DFT results

1. InGaSe2 in Pm, sheet, 2 layers: HSE06@PBE calculated electronic band gap 1.80 eV
2. Al5Ga3In2Sb10 in #6: B3LYP calculated electronic band gap 1.30 eV
3. tetragonal rutile tin(IV) oxide(0 0 1), film thickness 4.8 Å: LDA calculated electronic band gap 0.25 eV; vs measured: SnO2 (P42/mnm): band gap = 3.5 eV (n-type electrode)
4. BGaN4Zn3 in #9: LDA calculated electronic band gap 0.78 eV
5. CoCuNi(1 1 0) in #107, film thickness 3.5 Å: r²SCAN calculated electronic band gap 0.00 eV
6. MoN2Ta in #156: PBE calculated electronic band gap 0.00 eV
7. Al3Cu2Ir(1 0 0) in #65, film thickness 6.3 Å: r²SCAN calculated electronic band gap 0.00 eV
8. zabuyelite (dilithium carbonate) in #15, (0 0 1) surface, film thickness 5.6 Å: PBEsol (remark: doubtful) calculated electronic band gap 5.05 eV; vs measured: bulk Li2CO3 (C2/c): optical gap = 7.5 eV (roughly, between 7.1 and 7.6 eV by the onset's assumed shape, at 295 K, by reflection electron energy loss spectroscopy)